Simulation summary

PET-OMat-S (machine-learned potential) predicts that cubic CaTiO3 (Pm-3m) (+2% biaxial strain in the (001) plane) has a cell volume per atom of 12.1 Å^3/atom. In experiments on unstrained CaTiO3 (Pnma), the volume is 11.18 Å³/atom (diffraction).